PET-OMAD-S (machine-learned potential) run on ordered Ta0.75Nb0.25 in Fm-3m finished: atomic volume = 18 Å³ per atom
MACE-MPA-0 (machine-learned potential) run on Co5 Ni1 Pt2 in Immm finished: atomic volume = 12 Å³ per atom
SevenNet-l3i5 (machine-learned potential) run on Ge1 Na2 O3 in Cmc21 finished: atomic volume = 14 Å³ per atom; vs experimental value: volume 13.83 Å³/atom (diffraction)
GFN1-xTB (tight binding) run on Al2Ga2P3As in Amm2 finished: atomic volume = 22 Å³ per atom
PBE+D3(BJ) run on Al1 Ga1 O3 in R-3 finished: atomic volume = 9 Å³ per atom
r²SCAN run on Ni1 Ru1 in R-3m finished: atomic volume = 12 Å³ per atom
GGA-PBE run on CdO in F-43m finished: atomic volume = 17 Å³ per atom; vs experimental value: CdO (Fm-3m): volume 12.94 Å³/atom (diffraction)
SevenNet-0 (machine-learned potential) run on O6 Sr2 Ti1 Zr1 in P4/mmm finished: atomic volume = 14 Å³ per atom
LDA run on alpha-SnO finished: atomic volume = 17 Å³ per atom; vs experimental value: volume 18.13 Å³/atom (296 K, diffraction)
PET-OMAD-S (machine-learned potential) run on SnSi4GeC6 in Cm finished: atomic volume = 11 Å³ per atom
GGA-PBE run on KBiO3 in R-3c finished: atomic volume = 15 Å³ per atom
rev-vdW-DF2 run on ordered SnS0.5Se0.5 in P21/m finished: atomic volume = 26 Å³ per atom
CHGNet 0.3.0 (machine-learned potential) run on L12 Pd3Fe in Pm-3m finished: atomic volume = 15 Å³ per atom
LDA run on Au2 P2 Si1 in Cmcm finished: atomic volume = 19 Å³ per atom
GGA-PBE run on rhombohedral Sb in R-3m finished: atomic volume = 32 Å³ per atom; vs experimental value: volume 30.20 Å³/atom (diffraction)
PET-OMAD-S (machine-learned potential) run on SrCdAl2Sb in P3m1 finished: atomic volume = 27 Å³ per atom
GGA-PBEsol run on ordered BaGe0.5Si0.5 in Amm2 finished: atomic volume = 31 Å³ per atom
GGA-PBEsol run on In2Te5 in I4/m finished: atomic volume = 33 Å³ per atom; vs experimental value: In2Te5 (C2/c): volume 35.19 Å³/atom (diffraction)
GGA-PBEsol run on Cd1 Pb3 Sn2 Te6 in Cmmm finished: atomic volume = 32 Å³ per atom
GGA-PBE run on VSnH in P-6m2 finished: atomic volume = 13 Å³ per atom
PET-MAD-S 1.6+D3(BJ) (machine-learned potential) run on InGaN2 in Cm finished: atomic volume = 13 Å³ per atom
SevenNet-0 (machine-learned potential) run on YScTa2O8 in P2 finished: atomic volume = 13 Å³ per atom
PET-OMat-S (machine-learned potential) run on SrAlSnH in P3m1 finished: atomic volume = 23 Å³ per atom
GGA-PBEsol run on As1 Se3 Tl3 in R3m finished: atomic volume = 28 Å³ per atom; vs experimental value: volume 28.50 Å³/atom (diffraction)
vdW-DF-C09 run on Se1 Te1 Zr1 in P3m1 finished: atomic volume = 27 Å³ per atom
GGA-PBE run on Si in C2/m finished: atomic volume = 21 Å³ per atom; vs experimental value: Si (Fd-3m): volume 20.02 Å³/atom (298 K, diffraction)
WC run on fluorite CaF2 finished: atomic volume = 13 Å³ per atom; vs experimental value: volume 13.58 Å³/atom (diffraction)
LDA run on ordered HgTe0.5S0.5 in P-4m2 finished: atomic volume = 29 Å³ per atom
LDA run on Br2 Mg1 Na4 Te2 in I4/mmm finished: atomic volume = 26 Å³ per atom
r2SCAN+D3(BJ)-ATM run on Br1 Cl3 N4 Ti4 in Fmm2 finished: atomic volume = 17 Å³ per atom
GGA-PBE run on In1 N3 Sc2 in I4/mmm finished: atomic volume = 12 Å³ per atom
PET-OMAD-S+D3(BJ) (machine-learned potential) run on ordered Ga0.5Al0.5N in Pmn21 finished: atomic volume = 11 Å³ per atom